Computed values

Q: What does rev-vdW-DF2 give for A15 Nb3Au?
A: The volume is 18 Å³/atom.
As measured, it has a volume of 17.73 Å³/atom (diffraction).

Task: estimate the HSE06 result for CdI2-type TiCl2 in P-3m1.
Answer: volume 27 Å³/atom

Q: What does BEEF-vdW give for chalcopyrite AgFeSe2?
A: The volume is 25 Å³/atom.

Q: What does B3LYP give for chalcopyrite-type ZnSnP2?
A: The volume is 24 Å³/atom.

Q: What does PBE+U give for rhombohedral Ba3V2O8 in #166?
A: The volume is 16 Å³/atom.
Measurements on it find a volume of 15.79 Å³/atom (diffraction).

Q: What does rVV10 give for BaV6O11 in P63/mmc?
A: The volume is 11 Å³/atom.

Q: What does PBE give for scheelite-type CaMoO4 in #88?
A: The volume is 13 Å³/atom.
In the lab, it shows a volume of 12.99 Å³/atom (298 K, diffraction).

Q: What does PET-OMat (a learned potential that was trained on PBE), at its own relaxed structure and not DFT's give for B1 ThC?
A: The volume is 19 Å³/atom.

Q: What does AM05 give for tetragonal InPS4 in #82?
A: The volume is 25 Å³/atom.
Measurements on InPS4 (I-4) find a volume of 23.87 Å³/atom (diffraction).

Task: estimate the r²SCAN0 result for tetragonal BaCuTeF in #129.
Answer: volume 23 Å³/atom

Task: estimate the OFR2 result for NaSmP2S6 in P21/c.
Answer: volume 22 Å³/atom
Experimentally, it has a volume of 21.80 Å³/atom (diffraction).

Task: estimate the r²SCAN0 result for orthorhombic YF3 in Pnma.
Answer: volume 12 Å³/atom
In the lab, it shows a volume of 11.95 Å³/atom (diffraction).

Task: estimate the r2SCAN result for monoclinic NaBa2Cu3S5 in #12.
Answer: volume 22 Å³/atom
In the lab, it shows a volume of 21.35 Å³/atom (293 K, diffraction).

Q: What does r²SCANh give for inverse spinel CuFe2O4 in #74?
A: The volume is 10 Å³/atom.

Q: What does HSEsol give for orthorhombic BaHgSe2 in #26?
A: The volume is 30 Å³/atom.
Measurements on BaHgSe2 (Pmc21) find a volume of 30.76 Å³/atom (153 K, diffraction).

Q: What does revPBE give for tetragonal perovskite PbTiO3 (remark: it relaxed far from the starting structure)?
A: The volume is 15 Å³/atom.
As measured, it has a volume of 12.66 Å³/atom (90 K, diffraction).

Q: What does r²SCAN+D4 give for double perovskite Cs2TlAgBr6?
A: The volume is 34 Å³/atom.

Task: estimate the vdW-DF2 result for cubic ZrIr in #221.
Answer: volume 19 Å³/atom
As measured, it has a volume of 18.26 Å³/atom (diffraction).

Q: What does PBE+D3 give for monoclinic KYbW2O8 in #15?
A: The volume is 13 Å³/atom.

Task: estimate the r²SCAN+rVV10 result for Nb2AlC MAX phase in #194.
Answer: volume 14 Å³/atom

Task: estimate the r²SCANh result for LiTi2O4 spinel.
Answer: volume 10 Å³/atom
In the lab, it shows a volume of 10.55 Å³/atom (diffraction).

Task: estimate the RPBE result for hexagonal VSi2.
Answer: volume 13 Å³/atom
Experimentally, VSi2 (P6422) has a volume of 12.82 Å³/atom (diffraction).

Task: estimate the HSEsol result for triclinic Ba2B10O17 in #2 (remark: it relaxed far from the starting structure).
Answer: volume 11 Å³/atom
When Ba2B10O17 (P-1) is measured, the volume is 10.64 Å³/atom (296 K, diffraction).

Q: What does revTPSS give for B35 FeGe?
A: The volume is 14 Å³/atom.
In the lab, FeGe (P213) shows a volume of 12.89 Å³/atom (diffraction).

Task: estimate the HSE06 result for YAu3 in Pmmn.
Answer: volume 20 Å³/atom

Task: estimate the HSE06 result for orthorhombic Sr2Bi2O5 in #62.
Answer: volume 19 Å³/atom

Q: What does PBE give for orthorhombic BaHo2ZnO5 in #62?
A: The volume is 14 Å³/atom.
Measurements on it find a volume of 13.87 Å³/atom (diffraction).

Q: What does BLYP give for hexagonal CuSe?
A: The volume is 22 Å³/atom.
In experiments on it, the volume is 19.31 Å³/atom (diffraction).

Q: What does PBE give for D022 TaPd3 in #139?
A: The volume is 16 Å³/atom.
As measured, it has a volume of 15.01 Å³/atom (diffraction).

Q: What does r²SCAN+D3 give for C-type Gd2O3?
A: The volume is 16 Å³/atom.
When it is measured, the volume is 15.70 Å³/atom (diffraction).

Q: What does MACE-MPA-0 (a learned potential that was trained on PBE), at its own relaxed structure and not DFT's give for NaB3O5 in P21/c?
A: The volume is 12 Å³/atom.
Experimentally, NaB3O5 (P21/c) has a volume of 11.12 Å³/atom (diffraction).

Task: estimate the PBEsol result for hexagonal Hg3AsS4Br in #186.
Answer: volume 25 Å³/atom